| compound | space group | system | measured | method | remark | result |
|---|---|---|---|---|---|---|
| hcp Nb | P63/mmc | - | Nb (Im-3m): volume 18.56 Å³/atom (diffraction) | PET-MAD-S 1.6 (machine-learned potential) | - | volume per atom 18.7 Å3/atom |
| ordered Hf₀.₇₅Ti₀.₂₅C | No. 123 | - | - | PBEsol | - | volume per atom 11.7 Å3/atom |
| GeSi2O6 | C2 | - | - | PBE | - | computed VBM–CBM gap 4.59 eV |
| Sc2GaAlO6 | P-6m2 | at 4 GPa | - | RPBE | - | harmonic mean of the directional hole effective masses 1.123 m₀ |
| Ni₃PdPt₄Si₈ | No. 6 | - | - | PBE | - | D(E) averaged from about 0.4 eV below to about 0.4 eV above E_F 0.255 states/eV per atom |
| AlIn₂NSb₂ | No. 12 | - | - | PBE | - | formation energy from the elements 0.16 eV/atom |
| LuGe2TaO6 | P4/mmm | - | - | SevenNet-l3i5 (machine-learned potential) | - | volume per atom 13.7 Å3/atom |
| AgGaOSe | No. 6 | - | - | PBE | - | computed VBM–CBM gap 0.00 eV |
| HfN₃Zr₂ | No. 164 | - | - | MACE-MPA-0 (machine-learned potential) | - | elastic tensor component C44 152.1 GPa; ν (Hill average) 0.286; longitudinal sound velocity v_l (polycrystalline) 6.824 km s⁻¹; polycrystalline transverse sound velocity 3.738 km s⁻¹; Debye temperature (elastic) 541.2 K |
| FeNbO₆Pb₂ | No. 123 | -0.75% biaxial strain in the (100) plane | - | PET-OMat-S (machine-learned potential) | - | ΔE vs. the undeformed cell 1.361 meV/atom; mean in-plane stress σ_∥ (positive = tensile) -2.233 GPa |
| Co2GeSi | P21 | +3% shear strain between [001] and [010] | - | MACE-MPA-0 (machine-learned potential) | - | ΔE vs. the undeformed cell 3.584 meV/atom; σ_shear 3.313 GPa |
| Ge₃N₈Si₂Zr | No. 5 | -3% biaxial strain in the (001) plane | - | PET-OMAD-S (machine-learned potential) | - | volume per atom 10.7 Å3/atom |
| AlAs₆Ga₅ | No. 146 | - | - | HSE06 | - | computed direct band gap 1.140 eV |
| Na3LiS4 | P-3m1 | +2.4% biaxial strain in the (0001) plane, other dimensions held | - | PBEsol | - | conduction-band effective mass 0.79 m₀ |
| Al₃AsP₂ | No. 164 | - | - | PET-OMAD-S (machine-learned potential) | - | Hill-averaged shear modulus G_H 46.11 GPa; Hill-averaged Young's modulus 119.1 GPa; elastic tensor component C11 154.9 GPa; elastic tensor component C12 60.26 GPa; elastic tensor component C13 71.59 GPa; elastic tensor component C33 140.1 GPa |
| FeCo2Te4 | C2/m | - | - | PBE | - | minimum first-shell coordination distance d_min of Te 2.537 Å; distance from Te to its farthest first-shell neighbor 2.649 Å |
| NbS₅Ta | No. 107 | - | - | MACE-MPA-0 (machine-learned potential) | - | volume per atom 35.1 Å3/atom |
| Hg₂S₃SeZn₂ | No. 156 | - | - | PET-OMat-S (machine-learned potential) | - | volume per atom 24.3 Å3/atom |
| Hf₂Se₆Zr | No. 164 | -2.4% biaxial strain in the (0001) plane | - | PBE+D3(BJ) | - | out-of-plane strain normal to (0001) 0.928 % |
| Sc₂SeTe₂ | - | 2D slab | - | PBEsol | doubtful: the gap is so narrow that the bands may be crossed or inverted | computed VBM–CBM gap 0.08 eV |
| NiSi₄TiZr₂ | No. 6 | - | - | PBEsol | - | minimum first-shell coordination distance d_min of Ti 2.545 Å; distance from Ti to its farthest first-shell neighbor 2.728 Å |
| Al₂LiNaS₄ | No. 20 | - | - | r2SCAN | - | computed VBM–CBM gap 4.17 eV |
| CdHg₂STe₂ | No. 156 | - | - | PBEsol | without LO-TO splitting | highest-frequency Γ mode without LO–TO splitting 259 cm^-1 |
| ordered Hf₀.₅Zr₀.₅S₂ | No. 10 | - | - | PBE+D3(BJ) | - | volume per atom 21.7 Å3/atom |
| LaO₈V₂Y | No. 119 | - | - | r2SCAN | - | conduction-band effective mass 1.22 m₀ |
| CoCu | No. 187 | - | - | PET-OMat-S (machine-learned potential) | - | lowest zone-centre optic mode frequency (negative when imaginary) 110.8 cm^-1 |
| Al₂CoRu | No. 4 | +3% biaxial strain in the (100) plane | - | revPBE | - | computed VBM–CBM gap 0.00 eV |
| AgGaSn2O6 | R3 | - | - | PBE | - | computed VBM–CBM gap 0.00 eV |
| CuRh | No. 187 | - | - | PBE | - | magnetic moment 0.20 μ_B/atom |
| ordered Sn₀.₃₇₅Si₀.₆₂₅ | No. 15 | -3.6% uniaxial strain along [100] | - | PBE | - | lattice constant a 8.061 Å; cell length b 11.94 Å; unit-cell edge length c 9.291 Å; density 4.092 g/cc; avg. NN distance r_NN 2.438 Å; minimum first-shell coordination distance d_min of Si 2.340 Å |
| Cl₃I₃Rb₂Se | No. 160 | - | - | PBEsol | - | lattice constant a 7.743 Å; unit-cell edge length c 18.23 Å; density 3.879 g/cc; avg. NN distance r_NN 2.808 Å; minimum first-shell coordination distance d_min of Cl 2.446 Å; distance from Cl to its farthest first-shell neighbor 2.446 Å |
| AlN | P63/mmc | - | AlN (P63mc): volume 10.43 Å³/atom (diffraction) | PBEsol | - | volume per atom 8.5 Å3/atom |